Compound	Symmetry	System	Theory	Remark	Result	measured
orthorhombic scandium molybdenum oxide (ScMoO4)	Pbcn	-	HSE06	-	calculated E_g (direct) 1.54 eV	-
Ag2ZnGeTe4	I-4	-	HSE06	-	calculated E_g (direct) 0.90 eV	-
tetragonal potassium lithium selenide (KLiSe)	P4/nmm	-	HSE06	-	calculated E_g (direct) 3.56 eV; calculated E_g^SOC 3.41 eV	-
orthorhombic indium aluminum nitride (InAlN2)	Pna2_1	-	HSE06	-	calculated E_g (direct) 2.81 eV	Al0.5In0.5N (alloy, wurtzite, P63mc): optical gap 2.56 eV (film, sputtered on sapphire, degenerate n-type 10^20-10^21 cm-3, Burstein-Moss shifted)
Mg2NbN3	C2/c	-	HSE06	-	calculated E_g (direct) 3.09 eV; calculated E_g^SOC 2.38 eV; density ρ 4.17 g/cm^3; energy above the convex hull of competing phases -131 meV/atom	-
LiPH2Se2	C2/m	-	HSE06	-	calculated E_g (direct) 2.51 eV	-
orthorhombic AlCdSbS	Pna2_1	-	HSE06	-	calculated E_g (direct) 2.04 eV; calculated E_g^SOC 1.95 eV	-
cubic potassium niobium oxide (KNbO3)	Fd-3m	-	HSE06	-	calculated E_g (direct) 4.96 eV; calculated E_g^SOC 4.63 eV; density ρ 4.06 g/cm^3; energy above the convex hull of competing phases 38 meV/atom	KNbO3 (rhombic, Amm2): density 4.64 g/cm³
c-BP	-	spin-unpolarized	r2SCAN	-	calculated E_g (direct) 3.60 eV	BP (F-43m): smallest direct gap 4.25 eV (film, photo- and electroreflectance)
tetragonal CeSiO4	I4_1/amd	-	HSE06	-	calculated E_g (direct) 3.23 eV	-
monoclinic bismuth gallium oxide (Bi2GaO5)	Cc	-	HSE06	-	calculated E_g (direct) 2.55 eV; calculated E_g^SOC 2.48 eV; density ρ 7.68 g/cm^3; energy above the convex hull of competing phases 57 meV/atom	-
orthorhombic barium indium aluminum telluride (BaInAlTe4)	I222	-	r2SCAN	-	calculated E_g (direct) 1.73 eV	-
CuPt-ordered AlGaAs2	R3m	-	HSE06	-	calculated E_g (direct) 1.77 eV	-
monoclinic lanthanum indium iodide (LaIn3I6)	P2_1/c	-	HSE06	-	calculated E_g (direct) 2.87 eV; calculated E_g^SOC 2.65 eV	-
KAgZrS3	Cmc21	no spin	r²SCAN+rVV10	-	calculated E_g (direct) 1.45 eV	-
NaSbP2S6	P21	-	HSE06	-	calculated E_g (direct) 3.03 eV; calculated E_g^SOC 2.84 eV	-
trigonal MgCa2BaSi2O8	P-3	-	HSE06	-	calculated E_g (direct) 7.07 eV	-
cubic dysprosium cadmium telluride (Dy2CdTe4)	Fd-3m	-	HSE06	4f levels left out	calculated E_g (direct) 0.62 eV	-
tetragonal zinc beryllium selenide (ZnBeSe2)	I-42d	-	HSE06	-	calculated E_g (direct) 3.60 eV; calculated E_g^SOC 3.46 eV; density ρ 4.86 g/cm^3; energy above the convex hull of competing phases 13 meV/atom	-
Sc3O4Br	Cmcm	-	HSE06	-	calculated E_g (direct) 5.74 eV; calculated E_g^SOC 5.54 eV	-
Ca4As2Te	I-42d	-	HSE06	-	calculated E_g (direct) 2.36 eV; calculated E_g^SOC 2.13 eV	-
monoclinic MgSr2TeO6	C2/m	-	HSE06	-	calculated E_g (direct) 4.58 eV; calculated E_g^SOC 4.59 eV	-
scheelite-type MoCaO4	-	-	r²SCANh	-	calculated E_g (direct) 4.73 eV; density ρ 4.29 g/cm^3; energy above the convex hull of competing phases -188 meV/atom	band gap 4.76 eV (single crystal, optical absorption edge), density 4.34 g/cm³ (powellite, average specific gravity of natural samples)
rock-salt GeTe	-	-	HSE06	-	calculated E_g (direct) 0.42 eV	-